First-principles data

PBEsol predicts that orthorhombic ordered Zr0.5Ti2.5S4 [Cmmm, orthorhombic] has an atomic volume of 16 Å³/atom.
HSE06 gives 10H-ZnS [P63mc, hexagonal] (sheared by +0.75% between the [11-20] and [1-100] axes) a computed Eg of 3.4 eV. As measured, unstrained ZnS (phase not stated) has a band gap of 3.6 eV (bulk).
HSE06 gives tetragonal Y6Fe4AgAu [I4/mmm, tetragonal] (remark: doubtful: it relaxed to a cell whose proportions differ from the given one's by over 8%) a magnetic moment of 1.1 μ_B/atom.
vdW-DF-cx gives rhombohedral MgCd2ZnTe4 [R3m, rhombohedral] (-2.25% isotropic strain within the (0001) plane) a computed Eg of 0.9 eV.
DD-r²SCANH predicts that monoclinic Sr2SnH8 [C2/m, monoclinic] (+1% isotropic strain within the (001) plane) has a computed lowest direct band-gap energy E_dir of 4.421 eV.
PET-OMat-S+D3(BJ) (machine-learned potential) predicts that Cu2MgCl4 [Aem2] has a formation enthalpy of -1.1 eV atom⁻¹.
PET-OMAD-S (machine-learned potential) gives triclinic Cu2Ga2Se2TeS [P1, triclinic] (remark: without LO-TO splitting) a highest optical phonon frequency at Γ of 307 cm⁻¹.
PET-OMat-S (machine-learned potential) predicts that tetragonal UCoGa5 [P4/mmm, tetragonal] (uniaxial [001] strain of +3%, laterally clamped) has a lowest zone-centre optic mode frequency (negative when imaginary) of 97.11 cm⁻¹.
LAK gives L21-TiNi2Al (+1.6% (001) biaxial strain, out-of-plane dimension fixed) a DOS within ~0.2 eV of EF of 0.848 states/eV per atom, a mean Fermi velocity ⟨vF⟩ of 3.010 10⁵ m/s, a strain energy per atom of 7.763 meV/atom and an average in-plane stress (σxx + σyy)/2 (tensile > 0) of 5.413 GPa.
HSE06 predicts that Pb2SnZnS4 [P4/mmm] (remark: doubtful: it includes the strain energy of another functional's geometry) has a formation enthalpy of -0.4 eV atom⁻¹.
MS-PBEl predicts that Zr4S5Te3 [Pm] (on the lattice of Pt4S5Te3) (remark: doubtful: a control may not isolate what it is meant to, or may not be quite as described) has a DOS within ~0.4 eV of EF of 0.220 states/eV per atom.
rVV10 gives triclinic C2H8Cl2N4O2Zn [P-1, triclinic] an atomic volume of 11 Å³/atom.
HSE06 gives monoclinic CsTlIn2Cl4 [P2/m, monoclinic] (in the unit cell of RbTlIn2Cl4) (remark: doubtful) a CBM effective mass of 0.41 m_e.
PBEsol gives cubic Ca2MgSO6 [Fm-3m, cubic] a lowest zone-centre optic mode frequency (negative when imaginary) of -153.8 cm⁻¹, a mean high-frequency relative permittivity of 3.722, a polarization-averaged long-wavelength refractive index of 1.929 and a birefringence Δn (ne − no) of 0.000.
HSE06+D3(BJ) gives C13H10N4O5 [C2] (at 1.5 GPa) (remark: doubtful) a CBM effective mass of 2.75 m_e.
PBEsol+U predicts that gamma-MnO2 [C2/m] (remark: not the ground state) has a magnetic moment of 1.0 μ_B/atom.
HISS predicts that tetragonal Y5SiS4 [I4/m, tetragonal] has a DOS within ~0.2 eV of EF of 0.313 states/eV per atom.
GLLB-SC predicts that trigonal W2S2SeTe [P3m1, trigonal] (-2% isotropic strain within the (0001) plane) has a computed Eg of 1.3 eV.
RPA@r²SCAN predicts that cubic LiVIrAl [F-43m, cubic] has a formation enthalpy of -0.6 eV atom⁻¹.
r2SCAN predicts that MnCo2In [Fm-3m] (on the lattice of MnCo2Al) has an elastic-constant Debye temperature TD of 504.4 K.
rev-vdW-DF2 gives tetragonal Ti2RhNiAg2Al2 [P-4m2, tetragonal] a DOS within ~0.4 eV of EF of 0.657 states/eV per atom.
PBEsol gives monoclinic ZnNbVO6 [Cm, monoclinic] ([100] axis strained uniaxially by +1%) a direction-averaged hole mass mh (harmonic mean) of 1.586 m_e, a strain energy per atom of 0.472 meV/atom and an axial stress under uniaxial loading (tensile positive) of 1.294 GPa.
r2SCAN gives Ti3Ta2NbGe4 [Amm2] (-2% biaxial strain in the (001) plane) a DOS within ~0.2 eV of EF of 0.312 states/eV per atom, a strain energy per atom of 13.33 meV/atom and an average in-plane stress (σxx + σyy)/2 (tensile > 0) of -6.698 GPa.
HSE06 gives rhombohedral CaCrF6 [R-3m, rhombohedral] (remark: doubtful: the run may have ended in a false, metastable or unconverged electronic or spin state) a maximum spin magnetic moment on a single atom of 2.102 μ_B.
PBEsol predicts that monoclinic La4Bi3Te [P2/c, monoclinic] has a compression modulus of 55 GPa.
vdW-DF-cx predicts that orthorhombic ZrTiMo2Si2 [Pmn21, orthorhombic] has a computed Eg of 0.0 eV.
r²SCAN+D3(BJ) predicts that triclinic WSBr4 [P-1, triclinic] (under an applied pressure of 0.5 GPa) has an atomic volume of 28 Å³/atom. As measured, WSBr4 (P21/c) at ambient pressure has a volume of 29.21 Å³/atom (diffraction).
r2SCAN predicts that Si7Ge2Sn5 [R3m] (at 2 GPa) has a lattice parameter a of 4.121 angstrom, a lattice parameter c of 70.71 angstrom, a volumetric mass density of 4.481 g cm⁻³, an avg. NN distance rNN of 2.456 angstrom, a shortest center-to-vertex distance in the Si coordination polyhedron of 2.326 angstrom and a first-shell Si bond distance (max.) of 2.572 angstrom.
Stillinger-Weber (force field) gives Cd2ZnS2Se [P3m1] an atomic volume of 24 Å³/atom.
LDA gives trigonal CrRhGa [P3m1, trigonal] (remark: doubtful) a magnetic moment of 0.1 μ_B/atom.
HSE06 predicts that tetragonal BaPbRuGe2 [I4mm, tetragonal] has a lowest zone-centre optic mode frequency (negative when imaginary) of 61.58 cm⁻¹.
Stillinger-Weber (force field) predicts that Zn5SeTe4 [Cm] (+3% uniaxial strain along [001]) has an atomic volume of 28 Å³/atom.